Sc₁₇ZrAs₆P₉S₃ (space group No. 1) by r²SCAN → lattice parameter a 8.467 Å, length of lattice vector b 10.01 Å, unit-cell parameter c 10.01 Å
n = 2 Ruddlesden–Popper Ti₂Sr₃O₇, point defect Ag_Sr (12-fold site), substitution level 1/6 by r²SCAN → lattice parameter a 3.895 Å, unit-cell parameter c 20.41 Å, average bond length at the dopant site (12 nearest neighbors) 2.777 Å, volumetric strain based on volume per atom -0.574 %
Pt₃SnS₄Se₄ (space group No. 164), point defect Cl_Se (next to 3 Pt), dopant: Cl, 25% by r2SCAN+D3(BJ) → lattice parameter a 3.647 Å, unit-cell parameter c 21.75 Å, average bond length at the dopant site (3 nearest neighbors) 2.650 Å, volumetric strain based on volume per atom -0.032 %
GaZn₂CuTe₄ (space group No. 121), point defect Br_Te, substitution level 1/16 by r²SCAN → lattice parameter a 6.082 Å, unit-cell parameter c 12.17 Å, average bond length at the dopant site (4 nearest neighbors) 2.743 Å, volumetric strain based on volume per atom 0.716 %
AlCuCr (space group No. 129), point defect Ga_Al, substitution level 1/8 by r²SCAN → lattice parameter a 2.945 Å, unit-cell parameter c 8.502 Å, average bond length at the dopant site (14 nearest neighbors) 2.697 Å, volumetric strain based on volume per atom 0.008 %
AlPrGe (space group No. 109) by PBEsol → lattice parameter a 4.188 Å, volumetric mass density 6.160 g/cc, average nearest-neighbour interatomic distance 2.693 Å, shortest interatomic distance d_min 2.441 Å; vs measured: a = 4.253, c = 14.641 Å (diffraction)
AcSrO₂I (space group No. 107), point defect Cl_I, dopant: Cl, 20% by HSE06 → lattice parameter a 4.284 Å, unit-cell parameter c 14.02 Å, average bond length at the dopant site (22 nearest neighbors) 4.095 Å, volumetric strain based on volume per atom -1.116 %
Al₂InP₃ (space group No. 9), point defect S_P (site 3 of 3), substitution level 1/24 by r²SCAN → lattice parameter a 6.863 Å, length of lattice vector b 11.92 Å, unit-cell parameter c 6.846 Å, average bond length at the dopant site (4 nearest neighbors) 2.530 Å, volumetric strain based on volume per atom -0.258 %
RhTeBr (space group No. 156), point defect Mn_Rh, substitution level 1/9 by r2SCAN+rVV10 → lattice parameter a 3.739 Å, unit-cell parameter c 6.287 Å, average bond length at the dopant site (6 nearest neighbors) 2.693 Å, volumetric strain based on volume per atom 0.691 %
AgPdCa₄ (space group No. 124), point defect Ni_Pd, substitution level 1/4 by r²SCAN → lattice parameter a 7.272 Å, unit-cell parameter c 6.627 Å, average bond length at the dopant site (10 nearest neighbors) 3.091 Å, volumetric strain based on volume per atom -0.691 %
NiPdMg₂ (space group No. 123) by r²SCAN → lattice parameter a 4.207 Å, unit-cell parameter c 3.332 Å
spinel Ni₂GeO₄, point defect Hf_Ni, substitution level 1/8 by r²SCAN → lattice parameter a 8.342 Å, average bond length at the dopant site (6 nearest neighbors) 2.096 Å, volumetric strain based on volume per atom 4.439 %
CsCl-type CoSi, point defect Mn_Co, substitution level 1/16 by r²SCAN → lattice parameter a 2.759 Å, average bond length at the dopant site (8 nearest neighbors) 2.367 Å, volumetric strain based on volume per atom -0.455 %
WN (space group I41md) by r²SCAN → lattice parameter a 2.876 Å, unit-cell parameter c 9.837 Å, volumetric mass density 16.15 g/cc, average nearest-neighbour interatomic distance 2.161 Å, average nearest-neighbor distance around W (CN = 6) 2.190 Å; vs measured: WN (hexagonal, P-6m2): density = 15940 kg/m³
Cu₅Co₂ (space group No. 71) by r²SCAN → lattice parameter a 2.479 Å, length of lattice vector b 3.624 Å, unit-cell parameter c 17.80 Å, volumetric mass density 9.045 g/cc, average nearest-neighbour interatomic distance 2.479 Å, shortest interatomic distance d_min 2.479 Å
MnCoNiSe3, P substituting for Se (next to 2 Mn and 3 Ni) in a sheet, 1 in 18 by r²SCAN (remark: doubtful: the cells may be in different spin or electronic states, so their differences needn't come from the stated change) → lattice parameter a 3.637 Å, length of lattice vector b 10.50 Å, vertical distance between the top and bottom atoms 3.402 Å, areal strain based on area per atom 1.956 %